DFT results

As measured, unstrained NiWO4 (P2/c) has an ordered moment of 2.25 μB (single crystal, for Ni, single-crystal neutron diffraction). GGA-PBEsol predicts that wolframite NiWO4 (-2% biaxial strain in the (100) plane) has a maximum spin magnetic moment on a single atom of 1.498 μ_B, an energy relative to the unstrained structure of 7.776 meV/atom and a mean in-plane stress σ_∥ (positive = tensile) of -5.750 GPa.
PBE+U predicts that Sr2NiAl6O12 (R-3) has a maximum spin magnetic moment on a single atom of 1.790 μ_B.